Simulation summary

| compound | space group | case | functional | remark | result | measured |
|---|---|---|---|---|---|---|
| orthorhombic CH₄N₂O | Pnma | - | HSE06+D3 | - | calculated band gap 6.90 eV | - |
| cubic Pt₃NiSi₈ | Pm-3m | - | HSE06 | - | density of states within about 0.4 eV of the Fermi level 0.225 states/eV per atom | - |
| monoclinic Pt₂ZrSe₆ | C2/m | - | rev-vdW-DF2 | doubtful: the gap is so narrow that the bands may be inverted | hole mass (harmonic mean over directions) 0.514 m_e | - |
| tetragonal CrHf₄N₄ | I4/m | at the lattice parameters of Hf₄TiN₄ | r2SCAN | - | net magnetic moment 0.17 μB/atom | - |
| monoclinic In₅N₂As₂Sb | Cm | - | r2SCAN-L | - | density of states within about 0.2 eV of the Fermi level 0.101 states/eV per atom | - |
| La2NBr2 | P-3m1 | - | vdW-DF-C09 | - | density of states within about 0.2 eV of the Fermi level 0.370 states/eV per atom | - |
| Cd3ZnTe4 | P-43m | - | MS-PBEl | - | volume 33.8 Å³/atom | - |
| tetragonal GaAlAg₂Se₄ | I-4 | under biaxial strain of +1.6% in the (001) plane, other dimensions fixed | r2SCAN | - | mean electron effective mass 0.13 m_e | - |
| tetragonal CuAgCr₂ | P4/mmm | - | PBEsol | - | density 8.591 g/cm³; mean distance to the nearest neighbour 2.527 Å; lattice constant a 3.574 Å; lattice constant c 4.168 Å; mean distance from the Ag site to its 12 nearest neighbours 2.672 Å | - |
| Hf3Pt2NiAl3 | P-62m | +2.4% uniaxial strain along [0001] | MS-PBEl | - | volume 16.7 Å³/atom | - |
| Al4GaP5 | I-4 | - | PBEsol | - | elastic constant C13 65.19 GPa; elastic constant C33 129.1 GPa; elastic constant C44 60.93 GPa; Poisson's ratio (Hill average) 0.270; Vickers hardness (empirical estimate) 7.100 GPa; longitudinal speed of sound in a polycrystal 7.425 km/s | - |
| tetragonal AgAu₃ | I4/mmm | - | EAM (force field) | - | bulk modulus 156 GPa | - |
| tetragonal Al₆CrHf | P4/mmm | 120° spin-spiral state | r2SCAN | - | density of states within about 0.4 eV of the Fermi level 0.369 states/eV per atom; largest spin moment on one atom 2.515 μB | - |
| Hf3Ru4Zn | R-3m | +3% biaxial strain in the (0001) plane, other dimensions held | r2SCAN+D3(BJ)-ATM | - | calculated band gap 0.00 eV | - |
| rhombohedral Al₃GaBAs₅ | R3m | R3m ordering, 21% unlike pairs | GFN1-xTB (tight binding) | doubtful: it includes the strain energy of another functional's geometry | energy relative to the R3m order with 14% unlike pairs -6.418 meV/atom | - |
| orthorhombic AgYBaSe₃ | Cmcm | (001) plane strained biaxially by -2% | MACE-MPA-0 (machine-learned potential) | - | volume 26.8 Å³/atom | unstrained AgYBaSe3 (Cmcm): volume 26.36 Å³/atom (diffraction) |